At the DFT-PBEsol level, ferroelectric LiTaO3 (space group R3c, rhombohedral) shows a ρ_calc of 7.46 g/cc. Experiment gives LiTaO3 (R3c) a density of 7450 kg/m³ (single crystal, trigonal 3m). According to DFT-r2SCAN, Ga1 Na1 O4 Sn1 (space group P21/m, monoclinic) has an atomic volume of 13 Å3/atom. At the DFT-r2SCAN level, Ba1 Na2 O8 Sb4 (space group P-4, tetragonal) shows an E_f of -1.7 eV/atom. According to DFT-r2SCAN, Ga2 In1 Lu1 O6 (space group P31m, trigonal) has an atomic volume of 12 Å3/atom. According to the Bethe-Salpeter equation for an X-ray absorption spectrum (on r2SCAN's bands), F6 H3 N1 (space group R3, rhombohedral) has a N K-edge XANES first-peak cross section (BSE) of 25.536 Mb. At the linear response in PBEsol level, Ba1 Ge1 In1 (space group P3m1, trigonal) shows a λ of 0.71. At the DFT-HSE06 level, SrRhIO6 (space group P312) shows a calculated bandgap of 3.4 eV. According to DFT-r2SCAN, Be1 K4 P2 (space group R-3m, rhombohedral) has an absorption length at 30.4 nm (TDDFT) of 63.4 nm, an absorption length at 58.4 nm (TDDFT) of 22.3 nm, a TD-DFT reflectivity R at λ = 30.4 nm of 0.47 %, a TD-DFT reflectivity R at λ = 58.4 nm of 1.2 % and an attenuation length at λ = 30.4 nm normalized to its value at λ = 58.4 nm of 2.8. At the DFT-PBEsol level, Al6 Li1 Zn1 (space group Fm-3m, cubic) shows a logarithmic average phonon frequency ω_log of 21.8 meV, a λL (clean limit) of 25 nm, a coherence length ξ of the defect-free superconductor of 912 nm, a Fermi-surface variation of the superconducting energy gap Δ of 25 % and a λ⟨ω²⟩ of 334 meV². According to DFT-r2SCAN, Ga3 Zr1 (space group Pm-3m, cubic) has an atomic volume of 17 Å3/atom. Measurements on Ga3 Zr1 (I4/mmm) find a volume of 17.21 Å³/atom (diffraction). According to phonons alone in r2SCAN, at 300 K, N1 Ni1 Sr1 (space group P42/mmc, tetragonal) has a r2SCAN electron mean free path at room temperature of 31.7 nm. According to DFT-r2SCAN, Fe1 N3 Y2 (space group Immm, orthorhombic) has a conduction-band density of states effective mass of 1.10 m₀, an effective electron mass mn* in the direction of lowest mass of 0.24 m₀, an electron effective mass in the heaviest direction of 0.83 m₀, a CB to CB+1 separation ΔE at the CBM k-point of 0.80 eV, a hole density-of-states effective mass of 1.29 m₀ and a smallest principal effective mass of holes of 0.83 m₀. At the DFT-HSE06 level, La1 Li1 O6 Ti2 (space group R3, rhombohedral) shows a calculated bandgap of 4.2 eV. According to DFT-HSE06, Ge2 Mg1 Te4 Zn1 (space group P3m1, trigonal) has a calculated bandgap of 1.6 eV. At the derived from a calculation of effective masses (r2SCAN on HSE06+D3's structure, without spin-orbit coupling) level, Bi2 Br1 I1 S2 (space group Pmm2, orthorhombic) shows a r2SCAN hole effective mass averaged in the layer plane of 0.63 m₀. According to DFT-r2SCAN, Al4 Ga1 Ni2 Sc1 (space group I4/mmm, tetragonal) has an atomic volume of 14 Å3/atom. At the HSE06+D3 level, Ge2 K2 O7 Pb2 (space group P-3, trigonal) shows an E_f of -1.7 eV/atom. At the DFT-r2SCAN level, half-Heusler FeZrTe shows a magnetic moment of 0.0 μ_B/atom. At the DFT-r2SCAN level, Al1 As1 O4 (space group I-4, tetragonal) shows an ε(0) of 4. According to DFT-r2SCAN, Ge8 Rh3 Ru3 (space group I-4, tetragonal) has a root-mean-square Fermi speed ⟨v_F²⟩^(1/2) of 2.18 10⁵ m/s. According to DFT-r2SCAN, C1 Hf2 N3 Zr2 (space group R-3m, rhombohedral) has an integrated solar absorptance A_sol of an optically flat surface of 23 %, a plasmonic FOM (−Re ε/Im ε) at 800 nm of 6.10, a 800 nm reflectivity of 94 %, a visible light transmittance of a film 10 nm thick of 76 %, a polarization-dependent reflectance difference (800 nm) of 3 points and a second-highest principal plasma energy divided by the highest of 1. At the DD-r2SCANH with spin-orbit coupling level, hexagonal BiPO4 shows a difference between the lowest direct and fundamental band gaps (E_dir − Eg) in DD-r2SCANH of 0.06 eV. According to DFT-r2SCAN, Te1 Zn1 (space group P6422, hexagonal) has a ρ_calc of 6.18 g/cc, a ΔE vs. competing phases of 161 meV atom⁻¹ and an atomization energy per atom of 2.28 eV/atom. As measured, Te1 Zn1 (F-43m) has a cohesive energy of 2.32 eV per atom. As measured, Te1 Zn1 (sphalerite type, F-43m) has a density of 5.641 g/cm³ (298 K, X-ray diffraction). At the r2SCAN+rVV10 level, Li1 S1 Si6 (space group R-3m, rhombohedral) shows a smallest principal effective mass of holes of 0.30 m₀, a hole effective mass in the heaviest direction of 1.43 m₀, a hole density-of-states effective mass of 0.94 m₀, a separation ΔE between the top valence band and the next lower band at the hole band edge of 0.00 eV, a smallest separation ΔE_min to the next band for near-edge hole states of 0.00 eV and a magnitude of the exchange splitting of the valence band edge of 0.00 eV. At the r2SCAN+D4 level, NbS2Cl2 (space group C2/m) shows a conduction-band density of states effective mass of 2.44 m₀, a minimum CB to CB+1 separation ΔE_min around the CBM of 0.43 eV, an effective electron mass mn* in the direction of lowest mass of 1.25 m₀, an electron effective mass in the heaviest direction of 3.98 m₀, a CB to CB+1 separation ΔE at the CBM k-point of 0.63 eV and a hole density-of-states effective mass of 4.22 m₀. According to PBEsol, at 300 K with vibrations, Re2H (space group P-3m1) has a finite-temperature volume V at room temperature (DFT-PBEsol, vibrations included) of 10.38 Å3/atom. According to r2SCAN+rVV10, CsSb2 (space group C2/m) has a magnetic moment of 0.0 μ_B/atom. At the r2SCAN+rVV10 level, Bi1 Na1 O2 (space group C2/c, monoclinic) shows an atomic volume of 15 Å3/atom. Measurements on it find a volume of 15.60 Å³/atom (diffraction). According to a calculation of effective masses (r2SCAN on HSE06's structure, without spin-orbit coupling), In1 Nb1 O6 Pb2 (space group Cm, monoclinic) has a smallest principal effective mass of holes of 0.51 m₀, a hole effective mass in the heaviest direction of 1.72 m₀, a separation ΔE between the top valence band and the next lower band at the hole band edge of 0.17 eV, a minimum CB to CB+1 separation ΔE_min around the CBM of 0.62 eV and a smallest separation ΔE_min to the next band for near-edge hole states of 0.11 eV. At the DFT-HSE06 level, O1 Os1 P2 (space group P21/m, monoclinic) shows a calculated smallest direct band-gap energy Eg,dir of 1.44 eV. At the DFT-r2SCAN level, Cu3 Li2 Lu4 Y1 (space group P4/mmm, tetragonal) shows an E_f of -0.1 eV/atom. According to DFT-r2SCAN, Ba1 Pt1 Zn2 (space group Cmcm, orthorhombic) has a ρ_calc of 8.23 g/cc, a ΔE vs. competing phases of -2 meV atom⁻¹, an atomization energy per atom of 3.27 eV/atom and a N(EF) of 0.43 per eV per atom.